Benchmark for NaMg4(AsO4)3 (I-42d)

Volume. Calculations give 11 Å³/atom with r2SCAN+rVV10 and 11.11 Å³/atom with r²SCAN. Experiment gives 11.18 Å³/atom (293 K, diffraction).